Computed values

* Ti5MoN6 (C2/m), -1.2% uniaxial strain along [001]: DFT-PBEsol average DOS within approximately ±0.4 eV of the Fermi level 0.432 states/eV per atom, energy relative to the unstrained structure 1.884 meV per atom, longitudinal stress in uniaxial tension (+) or compression (−) -5.139 GPa
* Hg₃SSeTe (Imm2, no. 44): DFT-PBE density 7.399 g cm⁻³, mean distance to the closest neighbouring atom 2.700 angstrom, lattice parameter a 4.475 angstrom, lattice parameter b 4.476 angstrom, lattice parameter c 18.83 angstrom, average Hg-site bond length (4 nearest neighbors) 2.736 angstrom
* rutile manganous fluoride, biaxial ε∥ = +2.4%, (001) plane: DFT-PBEsol (remark: not the ground state) magnetic moment per atom 1.67 μB per atom
* HfNb₂O₈Zr (P-4m2, no. 115), ε_biax = +2% in the (001) plane, all other strains zero: DFT-PBE mean distance to the closest neighbouring atom 2.073 angstrom, shortest Zr nearest-neighbour distance 2.089 angstrom, longest Zr–neighbour distance in the first coordination sphere 2.089 angstrom
* Pt₂S₂SeSnTe₃, sheet: DFT (r2SCAN) hole effective mass (harmonic mean over directions) 0.845 m₀
* N₂OSiSn (Cc, no. 9): DFT-PBEsol electron effective mass m* 0.40 m₀
* C₄HfMgOs₂ (P4mm, no. 99): RPBE average DOS within approximately ±0.2 eV of the Fermi level 0.500 states/eV per atom
* Cd4SSe2Te (P3m1), +2% biaxial strain in the (0001) plane: DFT-PBEsol (remark: without LO-TO splitting) ω_max(Γ) 265 cm-1
* In₆O₁₂W (R-3, no. 148), +1% uniaxial deformation along [1-100]: DFT (r2SCAN) volume per atom 12.4 Å³ per atom; vs experiment: unstrained In6O12W (R-3): volume = 12.19 Å³/atom (diffraction)
* 3R-molybdenum(IV) sulfide: PBE+D3(BJ) calculated band gap 0.76 eV
* indium metal (In) (R-3m, no. 166): WC (remark: doubtful) average DOS within approximately ±0.4 eV of the Fermi level 0.453 states/eV per atom
* Al₂CaO₆Zr (P4/mmm, no. 123), same cell size and shape as SrAl₂ZrO₆: DFT-PBEsol calculated min. direct gap 2.368 eV
* Bi₂Ni₂SrTi (R3m, no. 160): MACE-MPA-0 (machine-learned potential) volume per atom 23.3 Å³ per atom
* B1 vanadium(IV) carbide: rev-vdW-DF2 volume per atom 8.9 Å³ per atom; vs experiment: volume = 9.14 Å³/atom (diffraction)
* AlTa (P4/mmm, no. 123): DFT-PBEsol (remark: doubtful) average DOS within approximately ±0.2 eV of the Fermi level 0.361 states/eV per atom
* caesium hexafluorosilicate (Cs₂SiF₆) (Fm-3m, no. 225): rev-vdW-DF2 electron effective mass m* 0.51 m₀